First-principles data

PET-OMat-S (machine-learned potential) predicts that FePt2Ni (P4/mmm) has a volume of 13.7 Å³/atom. WC gives Ru4BiP (P4mm) a density of states within about 0.2 eV of the Fermi level of 0.965 states/eV per atom. PBE0@PBE gives GeBiSbSe4 (Cm) a computed smallest direct gap of 0.749 eV. DFT (PBE) gives tetragonal K2SnBr6 (under biaxial strain of -2.4% in the (001) plane) an energy relative to the unstrained cell of 1.757 meV/atom and a mean in-plane stress, positive in tension of -0.323 GPa. DFT (PBE) predicts that Na2O (Fm-3m) (+2.4% uniaxial deformation along [111]) has a lowest optical phonon at the zone centre (negative if imaginary) of 228.4 cm⁻¹, a mean electronic relative permittivity of 3.268 and a long-wavelength refractive index (mean over directions) of 1.808. DFT (PBEsol) predicts that C54 TiSi2 (Fddd) (+3% biaxial strain in the (001) plane) has a lattice constant a of 4.901 Å, a lattice constant b of 8.423 Å, a lattice constant c of 8.432 Å, a density of 3.971 g/cm³, a mean distance to the nearest neighbour of 2.534 Å and a shortest distance from Ti to its first shell of neighbours of 2.541 Å. When TiSi2 (Fddd) is measured, a = 4.8, b = 8.268, c = 8.552 Å (diffraction, on the paper's own axes). When unstrained TiSi2 (orthorhombic, Fddd) is measured, the density is 3.9 g/cm³. r2SCAN meta-GGA gives Fe2PI (R-3m) a density of states within about 0.2 eV of the Fermi level of 0.626 states/eV per atom, a mean Fermi velocity of 2.572 10⁵ m/s, a spin polarisation near the Fermi level of -27.28 % and a largest spin moment on one atom of 1.494 μB. GW (G₀W₀@PBE) gives Ga2GeSiO7 (Cm) (lattice parameters set to In2GeSiO7 values) a computed band gap of 3.39 eV. PET-MAD-S 1.6 (machine-learned potential) predicts that In4GaP3As2 (R3m) (+2.4% biaxial strain in the (0001) plane) has a volume of 26.6 Å³/atom. DFT (PBE) predicts that Hg2SnSe2Te (I4/mmm) (on the lattice of Pb2SnSe2Te) has a density of states within about 0.2 eV of the Fermi level of 0.325 states/eV per atom. DFT (PBE) gives ordered Al0.75In0.25N (P-43m) (4.5 GPa) (remark: without LO-TO splitting) a top optical phonon of 683 cm-1. r2SCAN meta-GGA predicts that Au2In6Sn (P-3m1) (-2.4% biaxial strain in the (0001) plane) has a strain normal to the (0001) plane of 1.932 %. DFT (PBEsol) predicts that MgGd2Ge2 (P4/mbm) has a net moment of 2.83 μB/atom. PET-OMat-S (machine-learned potential) predicts that In3GaAs2Sb2 (R3m) (+1% uniaxial deformation along [11-20]) has a volume of 31.6 Å³/atom. DFT (PBEsol) predicts that TiFeCoNi (Pmm2) (lattice parameters set to MnFeCoNi values) has a computed band gap of 0.00 eV. MACE-MPA-0 (machine-learned potential) predicts that Pb2TiZrO6 (Pmm2) (remark: doubtful: it relaxed to a cell whose proportions differ from the given one's by over 8%) has a bulk modulus of 64 GPa. When PbZr0.5Ti0.5O3 (alloy) is measured, the bulk modulus is 76 GPa (ceramic, sample possibly porous).